Crystal	Space group	System	Method	Remark	Result	expt.
tetragonal TiIr2In	P4/mmm, tetragonal	(110)-oriented surface, 10.5 Å film	r²SCAN	-	surface energy per unit area 1.92 J m⁻²	-
cadmium silicon phosphide chalcopyrite	-	Cu-on-Cd substitution (Cu_{Cd}), 1 in 8	r²SCAN	-	substitution energy E_sub 1.02 eV	-
tetragonal Y3PdAg2	P4/mmm, tetragonal	(110)-oriented surface, 10.0 Å film	GGA-PBEsol	-	workfunction 3.31 eV	-
orthorhombic dicopper tin trisulfide	Imm2, orthorhombic	(010)-oriented surface, 17.1 Å film	LDA	-	computed band-gap energy 0.00 eV	-
Sc6Zr2Ag	-	slab model of the (10-10) surface, about 15 Å thick (on the ordered crystal's own axes), with Y for the outermost Sc	GGA-PBEsol	-	DOS within ~0.2 eV of EF 1.348 states/eV per atom	-
HfZrSn2S8	C2/m	-	r²SCAN	-	lattice parameter along the a axis 12.84 Å; cell length b 7.345 Å; length of lattice vector c 7.351 Å	-
MgCu2SiS4	Pmn21	Pb substituting for Si, 1 in 4	r²SCAN+rVV10	-	computed energy separation between the highest filled and lowest empty states 0.648 eV	-
tetragonal Sc2HfGa	P4/mmm, tetragonal	(110)-oriented surface, 9.0 Å film	r²SCAN	-	mean nearest-neighbour distance 2.918 Å; film thickness t from the outermost nuclear positions 7.070 Å; shortest interatomic contact 2.882 Å	-
La4GeSb	-	(001) film, about 9 Å thick (on the ordered crystal's own axes), with Bi for the outermost Sb	GGA-PBEsol	-	mean nearest-neighbour distance 3.101 Å; out-of-plane distance between the outermost atoms 7.131 Å; distance from a substituted site to the nearest host atom in the film 3.243 Å	-
tetragonal VW2Si6	I4/mmm, tetragonal	(110)-oriented surface, 6.7 Å film	r²SCAN+SOC	-	DOS within ~0.2 eV of EF 0.730 states/eV per atom	-
monoclinic LiTlCl4	C2/m, monoclinic	-	r²SCAN+D4	doubtful	orientationally averaged effective hole mass (harmonic average) 3.268 m_e	-
trigonal FeNiTe	P-3m1, trigonal	-	HSEsol	-	largest on-site spin moment 3.183 Bohr magnetons	-
orthorhombic Cu2HgSiSe2Te2	Fmm2, orthorhombic	Ga-on-Hg substitution (Ga_{Hg}), 1 in 4	MS-PBEl	doubtful: it includes the strain energy of another functional's geometry	substitution energy E_sub 0.23 eV	-
MoW4Al	C2/m	-	GGA-PBEsol	-	volume per atom 15.5 Å3/atom	-
rhombohedral Fe2Ni5	R-3m, rhombohedral	(11-20)-oriented surface, 4.9 Å film	GGA-PBEsol	-	surface energy per unit area 2.71 J m⁻²	-
monoclinic calcium hexafluorotitanate	C2/m, monoclinic	Y-on-Ca substitution (Y_{Ca}), 1 in 4	DD-r²SCANH	-	total magnetization of the cell 1 Bohr magnetons; largest on-site spin moment 0.472 Bohr magnetons	-
tetragonal Ni4CuAl3	P4/mmm, tetragonal	-	r²SCAN	-	lattice parameter along the a axis 2.862 Å; length of lattice vector c 11.23 Å	-
Ag3GaBi3S8	R-3m	neutral Ag interstitial, 30-atom cell	LDA	-	DOS within ~0.4 eV of EF 0.219 states/eV per atom	-
monoclinic WMo5C3	Cm, monoclinic	-	r²SCAN+SOC	-	DOS within ~0.4 eV of EF 0.509 states/eV per atom	-
tetragonal gadolinium ditelluride	P4/nmm, tetragonal	(100)-oriented surface, 4.4 Å film	HSE	-	largest on-site spin moment 7.075 Bohr magnetons	-
tetragonal KNaMg2P2	P4mm, tetragonal	neutral P vacancy (V_{P}) (site 1 of 2), 24-atom cell	HSE	doubtful: the k-mesh, or the interpolation on it, may be too coarse	computed max. energy gap near EF 0.804 eV; total magnetization of the cell 0.500 Bohr magnetons; largest on-site spin moment 0.011 Bohr magnetons	-
InTeS2	R-3m	-	r²SCAN	-	volume per atom 25.6 Å3/atom	-
YF3	P-3c1	(0001) surface, 6.9 Å film	HSE	-	computed lowest direct band-gap energy E_dir 9.168 eV	-
fergusonite yttrium niobate	-	In-on-Nb substitution (In_{Nb}), 1 in 4	HSE	-	computed max. energy gap near EF 3.318 eV; computed energy separation between the highest filled and lowest empty states 1.850 eV; total magnetization of the cell 2 Bohr magnetons; largest on-site spin moment 0.795 Bohr magnetons	undoped YNbO4 (monoclinic fergusonite, C2/c): band gap = 4.56 eV (powder, 300 K, diffuse reflectance)
cubic niobium monoxide	Pm-3m, cubic	-	BEEF-vdW	-	DOS within ~0.4 eV of EF 0.409 states/eV per atom	-
tetragonal IrZn8	I4/mmm, tetragonal	(100)-oriented surface, 12.2 Å film	PET-MAD-S 1.6 (machine-learned potential)	-	surface energy per unit area 0.97 J m⁻²	-
orthorhombic Ba5In2Sn	Fmmm, orthorhombic	Ga-on-Sn substitution (Ga_{Sn}), 1 in 4	r²SCAN	-	DOS within ~0.4 eV of EF 0.980 states/eV per atom	-
cubic barium indium tantalate	Fm-3m, cubic	Sc-on-Ba substitution (Sc_{Ba}), 1 in 8	GGA-PBEsol	doubtful: the result may have an error that comes from the set-up or the analysis	average distance from the dopant site to its 12 nearest neighbors 2.751 Å	-
trigonal Ga6SbAs5	P31m, trigonal	Cd-on-Ga substitution (Cd_{Ga}) (site 2 of 3), 1 in 18	PET-OMat-S (machine-learned potential)	-	substitution energy E_sub 0.58 eV	-
V4W5	C2/m	(010) surface, 6.5 Å film	HSE03	-	computed band-gap energy 0.00 eV	-
rhombohedral Pt2Ag3	R-3m, rhombohedral	-	PET-MAD-S 1.6 (machine-learned potential)	-	volume per atom 16.3 Å3/atom	-
tetragonal ZrPd9Au2	P4/mmm, tetragonal	-	GGA-PBEsol	-	DOS within ~0.4 eV of EF 0.875 states/eV per atom	-